{"formula": "Sc₂CS", "sg": "No. 156", "xc": "DFT (PBE)", "calculated density [g cm⁻³]": 2.778, "average nearest-neighbour interatomic distance [angstrom]": 2.211, "lattice constant a [angstrom]": 3.803, "cell length c [angstrom]": 6.396, "Sc-site bond distance averaged over the first neighbor shell [angstrom]": 2.211}
{"formula": "GaBSb₂", "sg": "No. 156", "case": "on the lattice of InBSb2", "xc": "DFT (PBEsol)", "average nearest-neighbour interatomic distance [angstrom]": 2.461, "Ga-site bond length averaged over the 4 nearest neighbours [angstrom]": 2.667}
{"formula": "Ga2TeSe", "sg": "P-6m2", "case": "+2.4% biaxial strain in the (0001) plane", "xc": "PBE+D3(BJ)", "average volume per atom [Å3/atom]": 28}
{"formula": "Sr3CaPtO6", "sg": "R-3c", "xc": "MACE-MPA-0 (machine-learned potential)", "C44 [GPa]": 51.69, "VRH Poisson's ratio": 0.280, "longitudinal wave velocity of the polycrystalline aggregate [km/s]": 5.240, "polycrystalline shear wave velocity [km/s]": 2.896, "elastic Debye temperature θ_D [K]": 391.9}
{"formula": "CSi11", "sg": "P3m1", "xc": "DFT (r2SCAN)", "average volume per atom [Å3/atom]": 19}
{"formula": "Sn2S3Se", "sg": "P3m1", "xc": "SevenNet-0+D3(BJ) (machine-learned potential)", "average volume per atom [Å3/atom]": 23}
{"formula": "KH₂PO₃Te", "sg": "No. 8", "case": "+2.4% uniaxial strain along [010]", "xc": "DFT (PBEsol)", "ΔE vs. the undeformed cell [meV atom⁻¹]": 1.197, "uniaxial stress σ (positive in tension) [GPa]": 1.054}
{"formula": "PbZnSSe", "sg": "P4/mmm", "xc": "MACE-MPA-0 (machine-learned potential)", "formation enthalpy [eV atom⁻¹]": -0.4}
{"formula": "Ir₂MnSr₇O₁₂", "sg": "No. 155", "xc": "PBE+U", "lattice constant a [angstrom]": 9.805, "cell length c [angstrom]": 11.68}
{"formula": "zincblende gallium arsenide", "case": "-2% biaxial strain in the (001) plane", "xc": "rev-vdW-DF2", "average volume per atom [Å3/atom]": 23, "measured": "unstrained GaAs (F-43m): volume 22.59 Å³/atom (diffraction)"}
{"formula": "BiInAgNi₂", "sg": "No. 156", "xc": "DFT (PBE)", "average DOS within approximately ±0.2 eV of the Fermi level [states/eV per atom]": 0.357}
{"formula": "ordered PbHf₀.₅Ti₀.₅O₃", "sg": "No. 160", "xc": "DFT (PBEsol)", "remark": "doubtful", "electron effective mass m* [m₀]": 1.14}
{"formula": "NbLi₂AsO₆", "sg": "No. 146", "case": "-1.5% uniaxial strain along [0001]", "xc": "DFT (PBEsol)", "electron effective mass m* [m₀]": 1.13}
{"formula": "Mg2Pb", "sg": "Fm-3m", "xc": "PET-OMat-S (machine-learned potential)", "minimum optical phonon frequency ω_min at the Γ point (imaginary modes negative) [cm^-1]": 160.4}
{"formula": "AgPd₃", "sg": "No. 65", "xc": "DFT (PBEsol)", "calculated density [g cm⁻³]": 11.83, "average nearest-neighbour interatomic distance [angstrom]": 2.745, "lattice constant a [angstrom]": 5.497, "unit-cell edge length b [angstrom]": 7.946, "cell length c [angstrom]": 2.745, "Pd-site bond length averaged over the 12 nearest neighbours [angstrom]": 2.768}
{"formula": "Fe2SSe", "sg": "P4mm", "xc": "PBE+D2", "remark": "doubtful", "average volume per atom [Å3/atom]": 17}
{"formula": "zincblende gallium antimonide", "xc": "DFT (PBE)", "average volume per atom [Å3/atom]": 30}
{"formula": "NbFeZn2", "sg": "P4/mmm", "xc": "WC", "net magnetization [μB per atom]": 0.6}
{"formula": "γ-titanium aluminide", "sg": "No. 123", "xc": "EAM (force field)", "minimum optical phonon frequency ω_min at the Γ point (imaginary modes negative) [cm^-1]": 161.1}
{"formula": "Ni₃Y", "sg": "No. 221", "xc": "DFT (LDA)", "formation enthalpy [eV atom⁻¹]": -0.2}
{"formula": "NbPt3S6Se2", "sg": "P2/m", "xc": "GFN1-xTB (tight binding)", "minimum optical phonon frequency ω_min at the Γ point (imaginary modes negative) [cm^-1]": -106.1}
{"formula": "Ti₃NiCu₂S₈", "sg": "No. 166", "case": "+1.6% biaxial strain in the (0001) plane, other dimensions held", "xc": "DFT (PBE)", "net magnetization [μB per atom]": 0.1}
{"formula": "CdH₂O₂", "sg": "No. 164", "xc": "DFT (LDA)", "incompressibility [GPa]": 65, "measured": "bulk modulus 37.6 GPa (powder, 300 K, X-ray diffraction in a diamond anvil cell)"}
{"formula": "PdTi₃Si₄", "sg": "No. 47", "case": "at 16 GPa", "xc": "DFT (r2SCAN)", "average DOS within approximately ±0.2 eV of the Fermi level [states/eV per atom]": 0.539}
{"formula": "SnGe₂Te₃", "sg": "No. 8", "xc": "DFT (LDA)", "remark": "doubtful: it includes the strain energy of another functional's geometry", "formation enthalpy [eV atom⁻¹]": -0.1}
{"formula": "La3NbO7", "sg": "Cmcm", "xc": "DFT (PBE)", "computed electronic band gap [eV]": 2.9, "measured": "La3NbO7 (phase not stated): band gap 3.9 eV (powder)"}
{"formula": "SnNi2P2", "sg": "Cmcm", "xc": "DFT (PBE)", "largest local magnetic moment (spin contribution) [Bohr magnetons]": 0.000}
{"formula": "AlNi₂", "sg": "No. 164", "case": "+1.5% uniaxial strain along [11-20]", "xc": "SevenNet-0 (machine-learned potential)", "ΔE vs. the undeformed cell [meV atom⁻¹]": 0.468, "uniaxial stress σ (positive in tension) [GPa]": 1.056}
{"formula": "Nb₂CN", "sg": "No. 139", "xc": "r2SCAN+rVV10", "average DOS within approximately ±0.4 eV of the Fermi level [states/eV per atom]": 0.424}
{"formula": "Ti₂ZrNbSi₈", "sg": "No. 38", "xc": "r2SCAN+SOC", "remark": "doubtful: it includes the strain energy of another functional's geometry", "formation enthalpy [eV atom⁻¹]": -0.5}
{"formula": "ordered In₀.₅Sc₀.₂₅Al₀.₂₅N", "sg": "No. 6", "case": "+3% biaxial strain in the (100) plane", "xc": "DFT (PBEsol)", "electron effective mass m* [m₀]": 0.14}
{"formula": "Cs2Pb2ClBr5", "sg": "Fmm2", "case": "-2.4% biaxial strain in the (010) plane", "xc": "DFT (r2SCAN)", "computed electronic band gap [eV]": 2.1}